DFT results

Compound & Space group & Functional & Volume [Å³/atom] & experiment \\
\hline
orthorhombic NbPt$_{2}$Al$_{5}$ & #69 & PBEsol & 15.2 & - \\
YWN3 & Ama2 & PBEsol & 14.6 & - \\
hexagonal ruthenium monoboride & #187 & optPBE-vdW & 10.3 & - \\
rhombohedral CaMgAu$_{2}$ & #166 & PET-OMAD-S (machine-learned potential) & 21.2 & - \\
monoclinic Sc$_{2}$BiS & #12 & PET-MAD-S 1.6 (machine-learned potential) & 21.7 & - \\
triclinic La$_{3}$Y$_{3}$PSb$_{5}$ & #1 & PBEsol & 29.8 & - \\
orthorhombic BeHgS$_{2}$ & #31 & HSE06 & 19.2 & - \\
monoclinic Ag$_{2}$HgGeS$_{3}$Te & #8 & r2SCAN & 25.0 & - \\
MoOI4 & I4/m & rev-vdW-DF2 & 30.1 & - \\
CoCu2 & P-6m2 & PBEsol & 11.0 & - \\
tetragonal AuCu$_{3}$ & #139 & PET-MAD-S 1.6 (machine-learned potential) & 13.1 & AuCu3 (Pm-3m): volume = 13.08 Å³/atom (diffraction) \\
hexagonal YCuAl & #189 & PBEsol & 18.6 & - \\
orthorhombic Bi2Se3 & Pnma & PET-OMAD-S (machine-learned potential) & 27.5 & volume = 28.11 Å³/atom (diffraction) \\
orthorhombic Mg$_{5}$In$_{6}$Ga & #71 & r2SCAN & 22.6 & - \\
Co2C & Pnnm & r2SCAN & 8.9 & volume = 9.38 Å³/atom (diffraction) \\
orthorhombic Ti$_{2}$NbCo$_{8}$Al & #69 & r2SCAN & 11.7 & - \\